First-principles data

PET-OMat-S (machine-learned potential) run on VSe (Cmcm) (remark: doubtful: it relaxed to a cell whose proportions differ from the given one's by over 8%) finished: V/N = 18 Å³/atom; vs expt.: VSe (P63/mmc): volume = 16.59 Å³/atom (diffraction)
MS1 run on Hf1 Ir6 V1 (Fm-3m) finished: density of states N(E) averaged over approximately EF ± 0.2 eV = 0.530 states/eV per atom
mBJ run on coesite (silica), ε_biax = -2% in the (100) plane finished: computed Eg^dir = 8.448 eV; vs expt.: unstrained SiO2 (P42/mnm): optical gap = 8.75 eV (single crystal, 290 K, optical absorption threshold)
CAM-B3LYP run on MgNa2SiSe4 (I-42m) finished: V/N = 27 Å³/atom